First-principles data

- antifluorite Mg2Sn (Fm-3m): PET-OMAD-S (machine-learned potential) shear modulus (Hill average) 21.90 GPa, Young's modulus (Hill average) 56.61 GPa, elastic constant C11 69.25 GPa, elastic constant C12 33.57 GPa, elastic constant C44 25.12 GPa, Poisson's ratio (Hill average) 0.292; vs observed: shear modulus = 34.2 GPa (single crystal, isotropic average of measured single-crystal elastic constants), C11 = 82.4 GPa (300 K), C12 = 20.8 GPa (sound velocities), C44 = 36.6 GPa